Computed values

MgGa [C2/m], +0.8% uniaxial strain along [001] by PET-MAD-S 1.6 (machine-learned potential) → volume 19 Å³/atom; vs experiment: unstrained MgGa (I41/a): volume = 19.16 Å³/atom (diffraction)